At the r²SCAN level, Mg₂FeH₆ (dimagnesium iron hexahydride) (space group #225) shows a formation energy of -0.3 eV/atom. Measurements on it find a formation enthalpy of -232 kJ/mol (from the van 't Hoff equation). At the r2SCAN+rVV10 level, Nb₅S₈ (niobium sulfide) (space group #149) shows a formation energy of -1.3 eV/atom. According to r²SCAN, PbFCl-type zirconium oxide sulfide has a formation energy of -2.8 eV/atom. According to HSE06, hafnon (hafnium(IV) silicate) has a formation energy of -3.3 eV/atom. Experimentally, HfSiO4 (I41/amd) has a formation enthalpy of -2050.6 kJ/mol (hafnon (zircon structure), 298 K, drop solution calorimetry). At the r²SCAN level, Tl₂HfS₃ (thallium hafnium sulfide) (space group #11) shows a formation energy of -1.2 eV/atom. According to r2SCAN+U, AgVTeO₆ (space group #163) has a formation energy of -1.4 eV/atom. At the r²SCAN level, the Yb-Pt-In compound YbPtIn (space group #189) shows a formation energy of -1.0 eV/atom. According to r2SCAN+U+rVV10, Rb₆Na₂MnW₆O₂₄·12H₂O (space group #166) has a formation energy of -1.7 eV/atom. At the r²SCAN level, thortveitite-type Cd2As2O7 (space group C2/m) shows a formation energy of -1.4 eV/atom. At the r²SCAN level, KAlTe₂ (potassium aluminum telluride) (space group #140) shows a formation energy of -1.0 eV/atom. According to r2SCAN+U, γ-sodium ferrite has a formation energy of -1.8 eV/atom. As measured, NaFeO2 (phase not stated) has a formation enthalpy of -706.1 kJ/mol, or -1.8296 eV/atom (298.15 K). According to r2SCAN+rVV10, AgAlSnSe₄ (silver aluminum tin selenide) (space group #82) has a formation energy of -0.6 eV/atom. According to r2SCAN+U, CrTi₂F₉ (chromium titanium fluoride) (space group #5) has a formation energy of -3.5 eV/atom. According to PBEsol, ZrTi3N4 (space group Cmmm) has a formation energy of -1.9 eV/atom. According to r2SCAN+U, MgMn₂SnO₆ (magnesium manganese tin oxide) (space group #146) has a formation energy of -2.2 eV/atom. At the r²SCAN level, MgCu2-type ZrZn₂ shows a formation energy of -0.4 eV/atom. In experiments on it, the formation enthalpy is -148 kJ/mol (298 K).